formula; symmetry; case; method; remark; result; measured
InF3 (indium fluoride); #167; neutral v_F, 32-atom cell; DFT (PBE); -; "computed largest energy gap near the Fermi level 3.289 eV; computed HOMO-LUMO gap 0.000 eV"; undoped InF3 (R-3c): band gap 8.2 eV
orthorhombic perovskite scandium aluminate; -; As_O (site 1 of 2), 8.33% As; PBE0; doubtful; "computed largest energy gap near the Fermi level 1.636 eV; net spin magnetic moment per cell 0.000 μ_B; highest spin moment of any atom 0.000 μ_B"; -
SnSi7C8; #8; -; DFT (PBE); -; "computed largest energy gap near the Fermi level 1.621 eV; computed HOMO-LUMO gap 1.621 eV"; -
orthorhombic tridymite (silica); #20; neutral v_O (site 2 of 3), 36-atom cell; HSE06@PBE; -; "computed largest energy gap near the Fermi level 6.799 eV; computed HOMO-LUMO gap 6.799 eV"; undoped SiO2 (amorphous, fused silica): band gap 8.7 eV
BeZnO2; Pmn21; Ga substituting for Zn, under -2% of biaxial strain in the (001) plane (on the ordered crystal's own axes), 25% Ga; r2SCAN+D3(BJ); -; "computed largest energy gap near the Fermi level 2.409 eV; computed HOMO-LUMO gap 0.000 eV"; -
ReLiSrBaO6; #216; Mo_Re, 1 in 4; AM05; -; "computed largest energy gap near the Fermi level 1.738 eV; computed HOMO-LUMO gap 0.000 eV"; -
In2GaAlO6 (indium gallium aluminum oxide); #187; Ge_In, 1 in 8; DFT (PBEsol); -; "computed largest energy gap near the Fermi level 1.556 eV; computed HOMO-LUMO gap 0.000 eV"; -
2H-tungsten diselenide; #194; neutral O_i, 24-atom cell; DFT-LDA; -; "computed largest energy gap near the Fermi level 0.732 eV; computed HOMO-LUMO gap 0.732 eV"; undoped WSe2 (2H, P63/mmc): band gap 1.2 eV
BaPS3; #14; Ge_P, 25% Ge; PBEsol0; -; "computed largest energy gap near the Fermi level 2.966 eV; computed HOMO-LUMO gap 1.196 eV; highest spin moment of any atom 0.099 μ_B"; undoped BaPS3 (P21/c): band gap 4.3 eV (powder, 295 K, UV-vis diffuse reflectance)
BaPbSn2O6 (barium lead tin oxide); #38; neutral v_Sn, 30-atom cell; revPBE+D3(BJ); -; "computed largest energy gap near the Fermi level 1.163 eV; computed HOMO-LUMO gap 0.232 eV"; -
Hg2SSe; #156; neutral S_i, 36-atom cell; HSE06 hybrid DFT; -; "computed largest energy gap near the Fermi level 0.334 eV; computed HOMO-LUMO gap 0.334 eV"; -
SrCd2As2 (strontium cadmium arsenide); #164; -; PBE0@PBE; -; "computed largest energy gap near the Fermi level 1.408 eV; computed HOMO-LUMO gap 1.408 eV"; -
In4Se3S; #156; neutral v_Se (site 2 of 3), 32-atom cell; PBE+D3(BJ); -; "computed largest energy gap near the Fermi level 0.474 eV; computed HOMO-LUMO gap 0.474 eV"; -
rocksalt lead sulfide; -; -; SCAN; -; "computed largest energy gap near the Fermi level 0.585 eV; computed HOMO-LUMO gap 0.585 eV"; band gap 0.41 eV (direct)
zincblende beryllium selenide; -; neutral v_Se, 54-atom cell; HSE06+D3(BJ); -; "computed largest energy gap near the Fermi level 2.710 eV; computed HOMO-LUMO gap 2.710 eV"; undoped BeSe (F-43m): band gap 4.2 eV
Hf3ZrO8; Pmm2; neutral O vacancy (site 1 of 6), 48-atom cell; DFT (PBEsol); -; "computed largest energy gap near the Fermi level 2.667 eV; computed HOMO-LUMO gap 1.132 eV"; -
Sc2InGaO6 (scandium indium gallium oxide); #146; Cd_Ga, 1 in 4; DFT-LDA; -; "computed largest energy gap near the Fermi level 2.575 eV; computed HOMO-LUMO gap 0.000 eV"; -
GeSi9; #8; -; r2SCAN meta-GGA; -; "computed largest energy gap near the Fermi level 0.731 eV; computed HOMO-LUMO gap 0.731 eV"; -
SiC (silicon carbide); #160; Al_Si, under -1% of biaxial strain in the (111) plane, 1 in 16; PBE+D3(BJ); -; "computed largest energy gap near the Fermi level 1.507 eV; computed HOMO-LUMO gap 0.000 eV"; undoped SiC (α, P63mc): band gap 3.0 eV (300 K)
Ga3AlN4; P-43m; Pb substituting for Al, 1 in 4; r2SCAN meta-GGA; -; "computed largest energy gap near the Fermi level 1.416 eV; computed HOMO-LUMO gap 0.000 eV"; Al0.25Ga0.75N (alloy, amorphous): optical gap 4.1 eV (film, from transmission cutoff near 300 nm, UV-visible transmission)
CdZnSSe; P3m1; N substituting for S, under -1% of biaxial strain in the (0001) plane (on the ordered crystal's own axes), 1 in 9; DFT (PBE); -; "computed largest energy gap near the Fermi level 0.968 eV; computed HOMO-LUMO gap 0.000 eV"; Cd0.5Zn0.5S0.5Se0.5 (wurtzite, P63mc): band gap 2.43 eV (film, 300 K, optical transmission)
Si3Ge3N8; #6; Al_Ge (site 3 of 3), 8.33% Al; DFT (PBEsol); doubtful: the moment doesn't fit the electron count, so bands are partly filled on this k-mesh; "computed largest energy gap near the Fermi level 3.221 eV; computed HOMO-LUMO gap 0.000 eV"; -
NaLiGeTeO6; R3; Sn substituting for Ge, 1 in 4; HSE06@PBE; -; "computed largest energy gap near the Fermi level 4.846 eV; computed HOMO-LUMO gap 4.846 eV"; -
ScGeBi3Te7; #156; neutral v_Te (site 7 of 7), 36-atom cell; rev-vdW-DF2; -; "computed largest energy gap near the Fermi level 0.586 eV; computed HOMO-LUMO gap 0.000 eV"; -
SnGeSiN4; Cm; -; DFT (PBEsol); -; "computed largest energy gap near the Fermi level 1.102 eV; computed HOMO-LUMO gap 1.102 eV"; -
SnGeSi2O8; #65; neutral v_O (next to 1 O, 2 Si and 1 Sn), 24-atom cell; HSE06 hybrid DFT; -; "computed largest energy gap near the Fermi level 3.551 eV; computed HOMO-LUMO gap 3.551 eV"; -
BeTeO4; #82; B_Be, 1 in 5; r2SCAN meta-GGA; -; "computed largest energy gap near the Fermi level 3.136 eV; computed HOMO-LUMO gap 0.000 eV"; -
WTe2; -; sheet; HSEsol; -; "computed largest energy gap near the Fermi level 1.538 eV; computed HOMO-LUMO gap 1.538 eV"; -
Sn4Se5S3; #8; neutral S_Sn (next to 1 S and 5 Se), 24-atom cell; DFT (PBEsol); -; "computed largest energy gap near the Fermi level 0.357 eV; computed HOMO-LUMO gap 0.357 eV"; -
GaAlB2N4; Cm; In substituting for Ga, 1 in 4; PBE0@PBE; -; "computed largest energy gap near the Fermi level 5.367 eV; computed HOMO-LUMO gap 5.367 eV"; -
wurtzite ZnSe; P63mc; Fe substituting for Zn, under +2% of biaxial strain in the (0001) plane, 12.5% Fe; HSE06 hybrid DFT; doubtful; computed largest energy gap near the Fermi level 2.097 eV; undoped ZnSe (wurtzite, P63mc): band gap 2.8 eV (0 K, direct)
Li3N (lithium nitride); #191; neutral v_Li (6-fold site), 32-atom cell; HSE06 hybrid DFT; -; "computed largest energy gap near the Fermi level 1.397 eV; computed HOMO-LUMO gap 0.000 eV; highest spin moment of any atom 0.378 μ_B"; undoped Li3N (P6/mmm): band gap 2.2 eV (300 K)